DFT results

## Hg2GePbP4 (#82)
DFT-LDA results
computed band gap Eg: 0.0 eV

## DyRh2Si2 (#139)
HSE06 hybrid DFT results
density of states N(E) averaged over approximately EF ± 0.4 eV: 0.298 states/eV per atom
spin polarisation near the Fermi level: 0.86 %
maximum local spin moment: 5.063 μB
observed: ordered moment 9.9 μB (for Dy, neutron diffraction)

## GeSiC3 (#8), P_{C} center (site 6 of 6), substitution level 1/18
HSE06 hybrid DFT results
density of states N(E) averaged over approximately EF ± 0.4 eV: 0.094 states/eV per atom

## T′-La2CuO4, Br_{O} center (4-fold site), with 25% bromine
DFT (PBEsol) results
density of states N(E) averaged over approximately EF ± 0.4 eV: 0.021 states/eV per atom

## Ta2Nb2CN (P3m1), (11-20) surface, 6.2 Å film
HSE06 hybrid DFT results
work function Φ: 3.3 eV

## Nb8Ge (#69), Va_{Nb} (q = 0) center (next to 2 Ge and 12 Nb), 36-atom supercell
HSEsol results
density of states N(E) averaged over approximately EF ± 0.4 eV: 0.742 states/eV per atom

## Zn3HgSe2Te2 (Amm2)
r2SCAN meta-GGA results
modulus of rigidity (Hill average): 21.90 GPa
VRH Young's modulus: 57.70 GPa
polycrystalline Poisson's ratio ν (Hill average): 0.318
longitudinal sound speed in the polycrystalline material: 3.635 km/s
vt (polycrystal): 1.879 km/s
Debye temperature ΘD from the average sound velocity: 208.5 K

## Ba2YHfO6 (#225)
r²SCAN+rVV10 results
density of states N(E) averaged over approximately EF ± 0.4 eV: 0.807 states/eV per atom

## Cd2P3I (010) surface (#15), 9.3 Å thick layer
BEEF-vdW results
computed minimum direct energy gap: 0.198 eV
observed: bulk Cd2P3I (Cc): band gap 1.83 eV

## Sr3CoC3N3 (0001) surface (#176), 5.3 Å thick layer
HSE06 hybrid DFT results
IP: 2.4 eV

## Ge6Si5C (#6), P_{Si} center (site 2 of 5), substitution level 1/10
DFT (PBEsol) results
density of states N(E) averaged over approximately EF ± 0.4 eV: 0.153 states/eV per atom

## MgS (101) surface (#136), 10.5 Å thick layer
HSE06 hybrid DFT results
IP: 7.0 eV

## Sr2Pb (Pnma)
HISS+SOC results
computed minimum direct energy gap: 0.226 eV

## Nb3N (#62)
WC results
density of states N(E) averaged over approximately EF ± 0.4 eV: 0.542 states/eV per atom

## BeHgZn2S4 (#160), Cd_{Zn} center (site 2 of 2), substitution level 1/8
PET-OMat-S (machine-learned potential) results
substitution energy: 0.5 eV

## hexagonal LaH3O3 (0001) surface (#176), 7.6 Å thick layer
BLYP results
remark: doubtful: it includes the strain energy of another functional's geometry
surface energy: 0.5 J/m^2